Calculated properties

Compound	Space group	Case	lab value	Functional	K0 [GPa]
TiCuGe	Pnma, no. 62	-	-	DFT-PBE	136
Gd2Rh3Ir	R-3m	-	-	DFT-r2SCAN	175
LaCoAl₄	Pmma, no. 51	-	-	DFT-PBE	86
CeRu2Si2	I4/mmm	-	-	DFT-PBE	141
scheelite-type BaMoO4	I41/a	-	bulk modulus = 56 GPa (scheelite, high-pressure synchrotron powder X-ray diffraction)	r2SCAN+rVV10	68
NaO₂	Immm, no. 71	-	-	DFT-r2SCAN	36
CeNBr	P4/nmm, no. 129	-	-	DFT-r2SCAN	32
LaRh₂P₂	P4/nmm, no. 129	-	-	DFT-r2SCAN	161
Mg3Ta6O11	P-3m1	-	-	DFT-r2SCAN	204
NaBC5	Pm	-	-	DFT-r2SCAN	120
Li₄Pb	R3̄m, no. 166	-	-	DFT-r2SCAN	23
ZrReTc	R3m, no. 160	-	-	DFT-r2SCAN	246
ZrMnSiH	P4/nmm, no. 129	no spin	-	DFT-PBE	152
Pd2ZnP	Pmn21	-	-	DFT-r2SCAN	141
ScGa₂	P6/mmm, no. 191	-	-	DFT-PBE	80
CrN2	P63/mmc	-	bulk modulus = 286 GPa (in situ high-pressure X-ray diffraction)	DFT-r2SCAN	345
Ti₃Zn	Pm3̄m, no. 221	-	-	DFT-r2SCAN	116
CoFeN2	I-42d	-	-	DFT-r2SCAN	147
LaRu2Si2	I4/mmm	-	-	DFT-r2SCAN	126
PrSiB₃	I4₁/amd, no. 141	-	-	DFT-PBE	140
MnCrF₅	C2/c, no. 15	-	-	r2SCAN+U	87
Gd₂Pd₂Pb	P4/mbm, no. 127	-	-	DFT-r2SCAN	88
LuAuAl	P6̄2m, no. 189	-	-	DFT-r2SCAN	111
SiPN₃	Cc, no. 9	-	-	DFT-r2SCAN	148